## YTaO4 in P21/c
SevenNet-0+D3(BJ) (machine-learned potential) results
mean atomic volume: 13 Å3/atom
observed: YTaO4 (P2/c): volume 12.22 Å³/atom (diffraction)

## cubic antiperovskite Ca<sub>3</sub>GeO
MACE-MPA-0 (machine-learned potential) results
mean atomic volume: 22 Å3/atom
observed: volume 21.14 Å³/atom (diffraction)

## rhombohedral K<sub>4</sub>ZnAs<sub>2</sub> in R-3m, No. 166
PET-OMAD-S+D3(BJ) (machine-learned potential) results
mean atomic volume: 33 Å3/atom
observed: volume 36.67 Å³/atom (293 K, diffraction)

## trigonal BAlN<sub>2</sub> in P3m1, No. 156
CHGNet 0.3.0 (machine-learned potential) results
mean atomic volume: 8 Å3/atom

## orthorhombic CdAs in Pbca, No. 61
PBEsol results
mean atomic volume: 23 Å3/atom

## In3Ga3TeSe5 in Pm
SevenNet-l3i5 (machine-learned potential) results
mean atomic volume: 25 Å3/atom

## Cs2Pb2Cl5F in Amm2
PBE results
mean atomic volume: 34 Å3/atom

## Ti3CoNi2GeSi2 in Pm
PBEsol results
mean atomic volume: 13 Å3/atom

## tetragonal Sr<sub>2</sub>ZrTiO<sub>6</sub> in P4/mmm, No. 123
PBE results
mean atomic volume: 13 Å3/atom

## monoclinic ordered Sb<sub>2</sub>Se<sub>1.5</sub>S<sub>1.5</sub> in C2/m, No. 12
PBEsol+D3 results
mean atomic volume: 25 Å3/atom

## NaLiPNbS6 in R3
PBE results
mean atomic volume: 24 Å3/atom

## In2ScGaAl4O12 in P1
r2SCAN results
mean atomic volume: 11 Å3/atom

## orthorhombic TaVO<sub>5</sub> in Pmn2<sub>1</sub>, No. 31
PBEsol results
mean atomic volume: 13 Å3/atom
observed: TaVO5 (Pnma): volume 16.19 Å³/atom (diffraction)

## rhombohedral ordered GeTe<sub>0.25</sub>Se<sub>0.75</sub> in R3m, No. 160
PET-OMAD-S (machine-learned potential) results
mean atomic volume: 23 Å3/atom

## tetragonal Cu<sub>2</sub>HgI<sub>4</sub> in P-42m, No. 111
PBE+D3(BJ) results
mean atomic volume: 33 Å3/atom
observed: volume 32.40 Å³/atom (diffraction)

## InGaAl2O6 in R3, rhombohedral
PBEsol results
mean atomic volume: 10 Å3/atom

## monoclinic AuCo<sub>3</sub>Sn<sub>4</sub> in P2/m, No. 10
PET-OMat-S (machine-learned potential) results
mean atomic volume: 19 Å3/atom

## monoclinic YNbO<sub>4</sub> in P2/c, No. 13
r2SCAN results
mean atomic volume: 12 Å3/atom
observed: YNbO4 (C2/c): volume 12.22 Å³/atom (diffraction)

## monoclinic ordered InAs<sub>0.25</sub>P<sub>0.75</sub> in Cm, No. 8
GFN1-xTB (tight binding) results
mean atomic volume: 27 Å3/atom

## tetragonal Ag<sub>2</sub>AlGaTe<sub>4</sub> in I-4, No. 82
r2SCAN results
mean atomic volume: 31 Å3/atom

## rhombohedral ordered Hf<sub>0.5</sub>Zr<sub>0.5</sub>C in R-3m, No. 166
PBE results
mean atomic volume: 13 Å3/atom

## zinc-blende Si<sub>0.5</sub>Ge<sub>0.5</sub>
LDA results
mean atomic volume: 21 Å3/atom

## tetragonal SrAl<sub>4</sub> in I4/mmm, No. 139
PET-OMat-S (machine-learned potential) results
mean atomic volume: 22 Å3/atom

## rhombohedral BaCu<sub>2</sub>Bi<sub>2</sub>O<sub>8</sub> in R-3, No. 148
PBEsol results
mean atomic volume: 15 Å3/atom